Computed values

| compound | space group | system | method | remark | result | experiment |
|---|---|---|---|---|---|---|
| HfS2 | - | sheet, +3% biaxial strain in its plane | PET-OMat-S (machine-learned potential) | - | E_strained − E_unstrained 19.32 meV atom⁻¹; average in-plane stress (tensile positive) 2.509 N/m | - |
| Cs3ZnCl5 | I4/mcm, no. 140 | -1.5% uniaxial deformation along [110] | PBEsol | - | average electron effective mass 0.42 m_e | - |
| ordered NaTa0.5Nb0.5O3 | P4/mmm, no. 123 | - | PBE | - | mean atomic volume 12.6 Å^3/atom | - |
| InGa2Sb3 | I-4m2, no. 119 | (100) plane strained biaxially by +2.4%, remaining dimensions unchanged | PET-OMAD-S+D3(BJ) (machine-learned potential) | without LO-TO splitting | highest phonon wavenumber at q = 0 (without LO–TO splitting) 204 cm-1 | - |
| Pr10Mn3Sb3 | P-62m, no. 189 | - | PBE | - | lattice parameter a 9.224 Å; c 6.688 Å | - |
| NiAs-type FeS | P6_3/mmc, no. 194 | fixed FeSe cell | PBEsol | - | lowest optical phonon frequency at Γ (imaginary shown as negative) 59.21 cm-1 | - |
| ordered Ta0.75Nb0.25Co2 | R3m, no. 160 | non-spin-polarized | LAK | doubtful: it includes the strain energy of another functional's geometry | energy difference ΔE relative to the calculation started from ferromagnetic (FM) order 275.5 meV per Co atom | - |
| ordered Mg0.5Cd0.5Cl2 | - | 2D slab, in-plane uniaxial ε = +1%, ⊥ shortest lattice translation | HSE06@PBE | - | CBM depth below vacuum 3.12 eV | - |
| ordered Sc0.5In0.5N | R-3m, no. 166 | - | optB88-vdW | without LO-TO splitting | highest phonon wavenumber at q = 0 (without LO–TO splitting) 566 cm-1 | - |
| GeSi3O8 | P2/m | +2% biaxial strain in the (010) plane | HSE03 | - | calculated minimum direct band gap 5.362 eV | - |
| MnP-type PtGe | - | (001) biaxial strain, ε = -0.5% | PBE | - | mean atomic volume 17.0 Å^3/atom | unstrained PtGe (Pnma): volume 16.14 Å³/atom (diffraction) |
| Zr3GeO8 | I-42m, no. 121 | +1% uniaxial deformation along [100] | PBE | - | calculated minimum direct band gap 4.109 eV | - |